## Ga5P3As2 in R3m, #160
MACE-MPA-0 (machine-learned potential) results
cell volume per atom: 22 Å³/atom

## Ti2Pt2SiGe in P-4m2, -3.6% uniaxial strain along [100]
PBE results
cell volume per atom: 17 Å³/atom

## Ba2Sc4ZrTiO12 in Pm, #6
MACE-MPA-0 (machine-learned potential) results
cell volume per atom: 13 Å³/atom

## tetragonal barium titanate in P4mm, #99, (110)-plane biaxial strain: +2.4%
r2SCAN results
cell volume per atom: 13 Å³/atom
experiment: unstrained BaTiO3 (P4mm): volume 12.86 Å³/atom (diffraction)

## RuCoNi in C2/m
PBEsol results
cell volume per atom: 11 Å³/atom

## Y2Sc3AlN6 in Cm
revTPSS results
cell volume per atom: 12 Å³/atom

## IrCo5 in Amm2, #38, under 1.5 GPa
SevenNet-0 (machine-learned potential) results
cell volume per atom: 11 Å³/atom

## Ga3AsSb2 in I-4m2, #119, (001)-plane biaxial strain: +4.5%
MACE-MPA-0 (machine-learned potential) results
cell volume per atom: 29 Å³/atom

## Rb2Mn3GeF12 in R-3m, #166
PBE+U results
cell volume per atom: 17 Å³/atom

## Ti4Si3Ge in P2/m, #10, (001)-plane biaxial strain: -1%
PET-OMat-S (machine-learned potential) results
cell volume per atom: 15 Å³/atom

## TaInS2 in P-6m2, #187, +1% uniaxial deformation along [1-100]
PBE results
cell volume per atom: 22 Å³/atom

## Pd2TeSe3 in P21, -1.5% biaxial strain in the (010) plane
MACE-MPA-0 (machine-learned potential) results
cell volume per atom: 21 Å³/atom

## Bi2Se in P-3m1, #164, +3.6% uniaxial deformation along [11-20]
PBE+D3(BJ) results
cell volume per atom: 31 Å³/atom

## Ca2YTaF12 in C222, #21
PBEsol results
cell volume per atom: 13 Å³/atom

## HZO in P-4m2, #115, (001)-plane biaxial strain: +0.8%
SevenNet-0+D3(BJ) (machine-learned potential) results
cell volume per atom: 11 Å³/atom

## Mg3ZnSi2O8 in R-3m, #166
PBEsol results
cell volume per atom: 10 Å³/atom